Compound; Symmetry; System; Theory; Remark; Result; experiment
hafnium zirconium niobium oxide Hf2ZrNbO8; #3; -; r2SCAN; -; "mass density 6.707 g cm⁻³; mean nearest-neighbour (NN) spacing 2.046 Å; lattice parameter a 5.654 Å; lattice constant b 5.647 Å; c-axis length 5.901 Å; lattice angle β of the conventional cell 118.5 deg"; -
scandium indium aluminum nitride ScInAl4N6; #8; ε_biax = +3% in the (001) plane, all other strains zero; CHGNet 0.3.0+D3(BJ) (machine-learned potential); -; "E(ε) − E(0) 23.66 meV/atom; mean in-plane stress (negative in compression) 10.14 GPa"; -
T2-Mo5B2Si; -; at 10 GPa; TPSS; -; DOS within ~0.4 eV of E_F 0.595 states/eV per atom; -
SnHg3Se3Te; #99; -; rev-vdW-DF2; -; formation energy per atom -0.16 eV atom⁻¹; -
rock-salt scandium nitride; -; -; RPBE+SOC; -; bulk modulus K 188 GPa; bulk modulus = 221 GPa (powder, synchrotron XRD in a diamond anvil cell to 53.9 GPa)
intermetallic IrCuAl2; #123; -3% (100) biaxial strain; r2SCAN; -; DOS within ~0.2 eV of E_F 0.318 states/eV per atom; -
silver(II) fluoride; #14; -; PET-MAD-S 1.6 (machine-learned potential); doubtful: it includes the strain energy of another functional's geometry; formation energy per atom -1.30 eV atom⁻¹; AgF2 (Pbca): formation enthalpy = -360 kJ/mol (298 K)
Ga2AsCl; #31; ε_biax = +2% in the (001) plane, all other strains zero; PBEsol; without LO-TO splitting; top zone-centre optical mode 282 1/cm; -
C40 TaSi2; P6422; -2.25% biaxial strain in the (11-20) plane; MACE-MPA-0 (machine-learned potential); -; average volume per atom 14.0 A^3/atom; unstrained TaSi2 (P6422): volume = 14.47 Å³/atom (diffraction)
ordered Cd0.25Zn0.75S; #6; -; PBE0; -; theoretical energy band gap 3.45 eV; Cd0.25Zn0.75S (alloy, P63mc): band gap = 3.2 eV (film, optical absorption)
tantalum tungsten molybdenum phosphide TaWMo2P4; #156; -; r2SCAN+rVV10; doubtful: it includes the strain energy of another functional's geometry; formation energy per atom 0.06 eV atom⁻¹; -
rutile zinc fluoride; #136; -; LDA; doubtful; directionally averaged hole effective mass (harmonic mean) 1.626 m_0; -